Q: What does PBEsol+SOC give for Y₂Co₅P₂ [P4/mmm]?
A: The density of electronic states g(E) within roughly 0.2 eV on either side of the Fermi level is 0.645 states/eV per atom, the largest local spin magnetic moment μ_spin is 0.433 Bohr magnetons and the largest absolute orbital contribution to an atom's magnetic moment is 0.034 Bohr magnetons.

Q: What does PET-OMat-S (machine-learned potential) give for Ga₄NP₂Sb [P3m1] (remark: without LO-TO splitting)?
A: The highest Γ-point phonon frequency is 546 cm^-1.

Q: What does MACE-MPA-0 (machine-learned potential) give for InMnVF6 [P312] (-2.4% uniaxial strain along [11-20])?
A: The atomic volume is 18.1 Å^3/atom.

Task: estimate the DFT (r2SCAN) result for Na₂CaBe₂F₈ [R3̄m] (remark: doubtful).
Answer: hole conductivity effective mass (directional harmonic mean) 3.728 m_e

Q: What does PBEsol+D3 give for carbon dioxide-III (+1.2% [100] uniaxial strain)?
A: The atomic volume is 13.6 Å^3/atom.
As measured, unstrained CO2 (Pa-3) has a volume of 14.82 Å³/atom (150 K, diffraction).

Task: estimate the SOGGA result for BaSrPt [P4/nmm].
Answer: density of electronic states g(E) within roughly 0.2 eV on either side of the Fermi level 0.615 states/eV per atom, elastic stiffness constant C11 43.13 GPa, elastic stiffness constant C12 18.59 GPa, elastic stiffness constant C13 29.57 GPa, elastic stiffness constant C33 57.81 GPa and elastic stiffness constant C44 -4.36 GPa

Q: What does HSEsol give for TiCoPtZn [F4̄3m] (remark: not the ground state)?
A: The atomic volume is 13.6 Å^3/atom.

Q: What does DFT (r2SCAN) give for Ti₅Se₄ [I4/m]?
A: The atomic volume is 18.2 Å^3/atom.

Q: What does rVV10 give for C7H16F3NO3S [P-1] (at 1 GPa) (remark: doubtful: the cell isn't fully relaxed)?
A: The atomic volume is 8.7 Å^3/atom.
Measurements on C7H16F3NO3S (P-1) at ambient pressure find a volume of 10.01 Å³/atom (173 K, diffraction).

Q: What does HSE12s+SOC give for Ba3Sr3SnPb2Ge3 [C2]?
A: The density of electronic states g(E) within roughly 0.4 eV on either side of the Fermi level is 0.331 states/eV per atom.

Q: What does DFT-PBEsol give for nickel sulphide [Cmc2₁]?
A: The mass per unit volume is 4.933 g/cm³, the average nearest-neighbour interatomic distance is 2.151 Å, the cell length a is 3.398 Å, the length of lattice vector b is 5.918 Å, the unit-cell parameter c is 6.077 Å and the ⟨dNN⟩ (Ni site, 4-fold coordination) is 2.155 Å.
Experiment gives NiS (millerite, R3m) a density of 5.5 g/cm³ (specific gravity).

Task: estimate the MEAM (force field) result for Ni [Im-3m].
Answer: atomic volume 10.9 Å^3/atom
Measurements on Ni (Fm-3m) find a volume of 10.94 Å³/atom (diffraction).

Q: What does DFT (r2SCAN) give for Cd₂SnGeAs₄ [I4̄2m] (+1.5% [110]/[001] shear strain)?
A: The average nearest-neighbour interatomic distance is 2.529 Å, the shortest As nearest-neighbour distance is 2.461 Å and the longest center-to-vertex distance in the As coordination polyhedron is 2.670 Å.

Task: estimate the DFT (r2SCAN) result for PbSn₂HgSe₄ [Imma] (Imma atomic arrangement with 46% mixed pairs).
Answer: atomic volume 26.9 Å^3/atom

Q: What does DFT-PBEsol give for NiCo2Al3 [I4/mmm]?
A: The min. optical phonon freq. at Γ (imag. as negative) is 159.8 cm^-1.

Task: estimate the BLYP result for FeIr6Cu [P4/mmm].
Answer: density of electronic states g(E) within roughly 0.2 eV on either side of the Fermi level 1.300 states/eV per atom, near-EF spin polarization 12.57 % and largest local spin magnetic moment μ_spin 2.856 Bohr magnetons